According to SevenNet-0 (machine-learned potential), SrCeO3 in P3m1 has a single-crystal elastic constant C11 of 128.8 GPa, a single-crystal elastic constant C12 of 148.1 GPa, a single-crystal elastic constant C13 of 56.78 GPa, a single-crystal elastic constant C33 of 103.2 GPa and a single-crystal elastic constant C44 of 41.55 GPa. At the PBE level, In5AlAs6 in Immm (on the lattice of In5AlSb6) shows a density of states within about 0.4 eV of the Fermi energy of 0.475 states/eV per atom. At the PBEsol level, LiTiV2O6 in Cm ((100) plane strained biaxially by -1.6%) shows a unit cell dimension a of 12.50 Å, a unit-cell parameter b of 2.887 Å, a lattice constant c of 5.757 Å, a volumetric mass density of 4.149 g/cc, a mean nearest-neighbour (NN) spacing of 1.935 Å and a shortest Ti–neighbor distance in the first coordination shell of 1.877 Å. According to PBE, Al2O3 in R3m ((0001) plane strained biaxially by -2%) has a unit cell dimension a of 2.980 Å, a lattice constant c of 17.70 Å, a volumetric mass density of 3.733 g/cc, a mean nearest-neighbour (NN) spacing of 1.864 Å, a shortest O–neighbor distance in the first coordination shell of 1.721 Å and a largest O–ligand distance in the first coordination shell of 2.006 Å. As measured, unstrained Al2O3 (phase not stated) has a density of 4 g/cm³ (fibre). According to r2SCAN, Mo3Ir in Pm-3n (-0.75% biaxial strain in the (110) plane) has a density of states within about 0.2 eV of the Fermi energy of 1.127 states/eV per atom, a strain energy of 2.601 meV/atom and an average in-plane stress (tensile positive) of -3.414 GPa. According to PBEsol, SrIr2 in Fd-3m ((001) plane strained biaxially by +1%) has a density of states within about 0.2 eV of the Fermi energy of 1.048 states/eV per atom, a strain energy of 2.314 meV/atom and an average in-plane stress (tensile positive) of 2.083 GPa. According to PBE+U, Ruddlesden–Popper Sr3Fe2O5F2 has a net magnetization of 0.00 μB per atom. According to PBE0@PBE, ordered W0.5Mo0.5S2 in P-6m2 has a computed Eg of 1.94 eV. Experiment gives W0.5Mo0.5S2 (alloy, P63/mmc) a band gap of 1.4 eV (photoluminescence at ambient conditions). At the PBEsol level, Li2SnN2 in P-3m1 (uniaxially strained by +0.5% along [0001]) shows a static dielectric constant κ of 17.0. At the GFN1-xTB (tight binding) level, rock-salt GeC shows a density of states within about 0.2 eV of the Fermi energy of 0.476 states/eV per atom, an average vF of 5.471 10⁵ m/s and a relative energy vs. the P63mc polymorph of 958.3 meV/atom. At the PBE+D3(BJ) level, Mo4S4SeTe3 in Pm (-0.5% biaxial strain in the (001) plane) shows a computed min. direct gap of 0.967 eV. At the LDA level, MnTe in P63/mmc (remark: doubtful) shows a DOS at the Fermi level of 0.999 states/eV per atom. According to PBE, Li2TaSbO6 in R-3 has a single-crystal elastic constant C33 of 274.4 GPa and a single-crystal elastic constant C44 of 119.3 GPa. At the PBE level, AlBN2 in P3m1 (remark: without LO-TO splitting) shows a top zone-centre optical mode of 1125 1/cm. At the PBE level, rock-salt AlN (remark: without LO-TO splitting) shows a top zone-centre optical mode of 436 1/cm. Experimentally, AlN (F-43m) has a highest zone-centre phonon of 646 cm⁻¹ (film, infrared spectroscopic ellipsometry). At the PBE+D3(BJ) level, CoS in P4/nmm shows an average volume per atom of 15.0 Å³ per atom. As measured, CoS (P63/mmc) has a volume of 12.66 Å³/atom (diffraction). According to HSE06, ordered MoS0.5Te1.5 in P3m1 ((0001) plane strained biaxially by -2%) has a computed Eg of 0.84 eV. At the PBE+D3(BJ) level, PtNiTe2 in R3m ((0001) plane strained biaxially by +1%) shows a density of states within about 0.2 eV of the Fermi energy of 0.527 states/eV per atom, an average vF of 6.898 10⁵ m/s, a strain energy of 1.999 meV/atom and an average in-plane stress (tensile positive) of 1.536 GPa. According to r2SCAN, ordered In0.875Al0.125As in Pmm2 ((001) plane strained biaxially by +4.5%) has a strain energy of 25.93 meV/atom and an average in-plane stress (tensile positive) of 3.139 GPa. According to HSE06@PBE, CdZnS2 in P3m1 (+1.5% biaxial strain in the (0001) plane) has a computed min. direct gap of 2.224 eV. According to MACE-MPA-0+D3(BJ) (machine-learned potential), In3GaTe4 in P3m1 has an average volume per atom of 33.8 Å³ per atom. According to PBEsol, ZrNb2RuSi4 in Pm has a density of states within about 0.2 eV of the Fermi energy of 0.593 states/eV per atom. At the r2SCAN level, B2 RuAl in Pm-3m (+1% biaxial strain in the (111) plane) shows an average volume per atom of 13.5 Å³ per atom. In experiments on unstrained RuAl (Pm-3m), the volume is 13.39 Å³/atom (diffraction). At the optB88-vdW level, zinc-blende FeN in F-43m (uniaxially strained by +0.8% along [110]) shows a minimum optical phonon frequency ω_min at the Γ point (imaginary modes negative) of 634.4 1/cm.